First-principles data

compound & space group & case & method & mean atomic volume [Å3/atom] & measured \\
\hline
fcc palladium & - & at p = 20 GPa & PET-MAD-S 1.6 (machine-learned potential) & 13.7 & Pd (Fm-3m) at ambient pressure: volume = 14.75 Å³/atom (diffraction) \\
magnesium germanium nitride & P3m1, trigonal & (0001) in-plane biaxial strain of -0.75% & SevenNet-l3i5 (machine-learned potential) & 12.2 & - \\